First-principles data

Task: estimate the DFT (r2SCAN) result for the (110) surface of Sc3MnNi2 in P4/mmm (6.6 Å film).
Answer: average nearest-neighbor distance 2.657 angstrom, slab thickness d between the centres of the outermost atoms 4.514 angstrom and minimum atomic pair distance r_min 2.511 angstrom

Experiment gives AgInTe2 (I-42d) a band gap of 0.95 eV (300 K, thermal gap).
Task: estimate the r²SCAN+rVV10 result for silver indium ditelluride in #122.
Answer: calculated width of the largest electronic gap close to E_F 0.551 eV and calculated E_gap (HOMO-LUMO) 0.551 eV

Task: estimate the hybrid DFT (HSE06) result for the (10-10) surface of La3Pt2NiSn3 in P-62m (13.1 Å film).
Answer: calculated band gap 0.00 eV

Q: What does HSE06+D3(BJ) give for AgNCO in P21/m?
A: The calculated width of the largest electronic gap close to E_F is 4.447 eV and the calculated E_gap (HOMO-LUMO) is 4.447 eV.

Q: What does rev-vdW-DF2 give for Sc₄Co₆InGa in #164 (remark: doubtful: it includes the strain energy of another functional's geometry)?
A: The mixing enthalpy with respect to P63/mmc Sc₂Co₃Ga and P63/mmc Sc₂Co₃In is 6.409 meV/atom.

Q: What does DFT (r2SCAN) give for Mg3PtPd2Ga3 in P-62m?
A: The volume per atom is 16.8 Å^3/atom.

Q: What does r²SCAN+D3(BJ) give for the (10-10) surface of TaW6 in R-3 (10.3 Å film)?
A: The DOS within ~0.2 eV of E_F is 0.632 states/eV per atom.

Task: estimate the hybrid DFT (HSE06) result for Zr6V5BiC2 in R3m (far pair).
Answer: DOS within ~0.4 eV of E_F 0.824 states/eV per atom

Q: What does DFT (PBEsol) give for ordered Mg₀.₂Cd₀.₈S in #82?
A: The Hill shear modulus is 17.54 GPa, the Young's modulus (Voigt–Reuss–Hill average) is 48.01 GPa, the single-crystal elastic constant C11 is 79.70 GPa and the single-crystal elastic constant C12 is 48.72 GPa.

Task: estimate the hybrid DFT (HSE06) result for VPd₆CuAu in #8.
Answer: DOS within ~0.4 eV of E_F 0.400 states/eV per atom, spin polarization around the Fermi energy 1.12 % and maximum local spin moment 1.752 Bohr magnetons

Task: estimate the DFT-LDA result for a (101)-oriented surface of YRh₂Zn₂ in #127 (11.2 Å slab).
Answer: DOS within ~0.2 eV of E_F 0.413 states/eV per atom

Q: What does DFT-LDA give for NbMo₃Co₃ in #187 (remark: doubtful: it includes the strain energy of another functional's geometry)?
A: The mixing enthalpy with respect to P6/mmm Mo₄Co₃ and P6/mmm Nb₄Co₃ is -28.08 meV/atom.

In experiments on NiTiO3 (R-3), the ordered moment is 2.25 μB (powder, for Ni, neutron diffraction).
Q: What does DFT (r2SCAN) give for ilmenite nickel titanium trioxide (remark: not the ground state)?
A: The maximum local spin moment is 1.627 Bohr magnetons.

Task: estimate the AM05 result for a (110)-oriented surface of TaPtCuZn in #216 (8.7 Å slab).
Answer: WF 4.36 eV

Task: estimate the DFT-LDA result for a (100)-oriented surface of ordered AlP₀.₄Sb₀.₆ in #119 (4.2 Å slab).
Answer: CBM depth below vacuum 4.08 eV

Q: What does HISS give for a (101̄0)-oriented surface of Ca₂Au₆Sb in #164 (5.5 Å slab)?
A: The WF is 3.90 eV.

Task: estimate the r²SCAN+rVV10 result for In substituting for Pb (next to 1 Se and 5 Te) in Pb4SeTe3 in P-1 (1 in 16).
Answer: energy of substitution 0.53 eV

Q: What does HISS give for a (100) surface slab of Ti₂Pt (t ≈ 8 Å, outermost Pt atoms replaced with Ag)?
A: The DOS within ~0.2 eV of E_F is 0.755 states/eV per atom.

Q: What does hybrid DFT (HSE06) give for a (100)-oriented surface of MnCoNi₂ in #139 (3.5 Å slab) (remark: doubtful: it includes the strain energy of another functional's geometry)?
A: The γ_surf is 1.37 J/m².

Q: What does DFT (PBEsol) give for BaSrPd2Zn2 in C2/m?
A: The volume per atom is 24.3 Å^3/atom.

Task: estimate the r²SCAN+SOC result for Sn substituting for Pb in La5Pb3Sb in P63/mcm (16.7% Sn).
Answer: DOS within ~0.4 eV of E_F 0.721 states/eV per atom

Task: estimate the HSE03 result for a (112̄0)-oriented surface of Ti₄AuInC₂ in #187 (7.7 Å slab).
Answer: calculated band gap 0.00 eV

Task: estimate the DFT-LDA result for MnCu₃Al₄ in #123 (remark: doubtful: the run may have ended in a false, metastable or unconverged electronic or spin state).
Answer: DOS within ~0.2 eV of E_F 0.774 states/eV per atom and maximum local spin moment 0.000 Bohr magnetons

Q: What does SevenNet-l3i5 (machine-learned potential) give for a neutral S vacancy (site 1 of 3) in Mg2Cd2S3Se in R3m (32-atom cell, from the pure elements)?
A: The formation enthalpy is 3.74 eV.

Task: estimate the DFT (r2SCAN) result for a neutral vanadium self-interstitial in Ta₃NbV₂C₃ in #8 (periodic cell with 27 atoms).
Answer: largest displacement of a host atom 0.216 angstrom

Q: What does optB88-vdW give for a (112̄0)-oriented surface of SrInAlGe₂ in #156 (4.4 Å slab)?
A: The ionization potential (IP) is 4.19 eV.

Task: estimate the SCAN+rVV10 result for neutral Vac_Rb in KRbU₂O₆ in #225 (40-atom cell, chemical potentials of the pure elements) (remark: doubtful: it includes the strain energy of another functional's geometry).
Answer: formation enthalpy 3.07 eV

Task: estimate the r²SCAN+rVV10 result for neutral In_Ba (site 2 of 2) in Ba₃In₂WO₉ in #164 (periodic cell with 45 atoms).
Answer: net magnetic moment of the simulation cell (spin only) 1 Bohr magnetons and maximum local spin moment 0.198 Bohr magnetons

Q: What does rVV10 give for PdV₂S₂Se₄ in #12?
A: The cell parameter a is 12.30 angstrom, the unit-cell edge length b is 3.196 angstrom and the lattice parameter c is 10.01 angstrom.

Task: estimate the DFT (r2SCAN) result for a (001)-oriented surface of PdCu₂ in #139 (8.9 Å slab).
Answer: average nearest-neighbor distance 2.512 angstrom, slab thickness d between the centres of the outermost atoms 7.420 angstrom and minimum atomic pair distance r_min 2.454 angstrom

Q: What does vdW-DF3-opt1 give for TaNb2Mo2Si10 in Fmmm?
A: The DOS within ~0.4 eV of E_F is 0.287 states/eV per atom.

Q: What does PBEsol+DMFT give for Ca2CuO3 in Immm?
A: The largest long-lived d-shell local moment in the paramagnetic state is 0.749 Bohr magnetons and the largest instantaneous d-shell magnetic moment is 0.905 Bohr magnetons.